DFT results

Crystal & Symmetry & System & Functional & Result & measured \\
\hline
NiFe$_{2}$Se$_{4}$ & C2/m & - & DFT-PBEsol & density of states within about 0.2 eV of the Fermi level 0.779 states/eV per atom; spin polarisation near the Fermi level 6.55 %; largest spin moment on one atom 0.702 μB & - \\
BaCaTa$_{2}$O$_{6}$ & P4/mmm & - & DFT-PBEsol & density of states within about 0.2 eV of the Fermi level 0.239 states/eV per atom & - \\
Ni$_{4}$SnSb & P4mm & +1.5% shear strain between [001] and [110] & DFT-HSE06 & density of states within about 0.2 eV of the Fermi level 0.462 states/eV per atom; energy relative to the unstrained cell -0.377 meV/atom; shear stress -0.534 GPa & - \\
Mn$_{2}$PbAl & P4/mmm & on the lattice of Mn2GaAl & HLE17 & density of states within about 0.2 eV of the Fermi level 0.550 states/eV per atom; mean Fermi velocity 4.401 10⁵ m/s; spin polarisation near the Fermi level -42.88 %; largest spin moment on one atom 2.976 μB & - \\
Lu$_{3}$Ru$_{2}$Al & P4/mmm & -3.6% biaxial strain in the (001) plane & mBEEF & density of states within about 0.2 eV of the Fermi level 0.487 states/eV per atom & - \\
Mg2ScAs2 & P-3m1 & -3% biaxial strain in the (10-10) plane, other dimensions held & rVV10 & density of states within about 0.2 eV of the Fermi level 0.469 states/eV per atom; energy relative to the unstrained cell 18.08 meV/atom; mean in-plane stress, positive in tension -4.869 GPa & - \\
Ni$_{5}$GaAs & P4/mmm & - & optB88-vdW & density of states within about 0.2 eV of the Fermi level 0.219 states/eV per atom & - \\
MgDy2S3 & P-3m1 & - & PBEsol+SOC & density of states within about 0.2 eV of the Fermi level 1.901 states/eV per atom; largest spin moment on one atom 4.372 μB; largest orbital moment on one atom, in size 3.081 μB & - \\
MnGe & P213 & +3% uniaxial strain along [001], other dimensions held & DFT (LDA) & density of states within about 0.2 eV of the Fermi level 0.423 states/eV per atom; spin polarisation near the Fermi level -33.38 %; largest spin moment on one atom 2.295 μB & unstrained MnGe (B20, P213): ordered moment = 1.81 μB (for Mn, neutron powder diffraction) \\
LaPdSi2 & Cmcm & +1.5% biaxial strain in the (001) plane & DFT-PBEsol & density of states within about 0.2 eV of the Fermi level 0.423 states/eV per atom; energy relative to the unstrained cell 4.752 meV/atom; mean in-plane stress, positive in tension 2.625 GPa & - \\
AlB$_{2}$ (aluminium diboride) & P6/mmm & - & DFT (LDA) & density of states within about 0.2 eV of the Fermi level 0.120 states/eV per atom & - \\
HfVS$_{2}$Se$_{2}$ & P$\bar{3}$m1 & - & rMS-RPBEl & density of states within about 0.2 eV of the Fermi level 0.285 states/eV per atom; spin polarisation near the Fermi level 83.07 %; largest spin moment on one atom 1.419 μB & - \\
YNi & P6$_{3}$/mmc & - & rev-vdW-DF2+SOC & density of states within about 0.2 eV of the Fermi level 0.610 states/eV per atom & - \\
Zn$_{4}$PbTe$_{5}$ & R$\bar{3}$m & - & DFT-PBEsol & density of states within about 0.2 eV of the Fermi level 0.329 states/eV per atom & - \\
3R-NbS2 & R3m & at 4 GPa & DFT (LDA) & density of states within about 0.2 eV of the Fermi level 0.837 states/eV per atom; mean Fermi velocity 2.735 10⁵ m/s & - \\
MnCrAl6 & P4/mmm & - & DFT-PBEsol & density of states within about 0.2 eV of the Fermi level 0.288 states/eV per atom; spin polarisation near the Fermi level 61.92 %; largest spin moment on one atom 1.619 μB; magnetocrystalline anisotropy (positive for an easy axis) -0.006 meV/atom; magnetocrystalline anisotropy per volume (positive for an easy axis) -0.071 MJ/m³; orbital moment of the most magnetic element 0.010 μB & - \\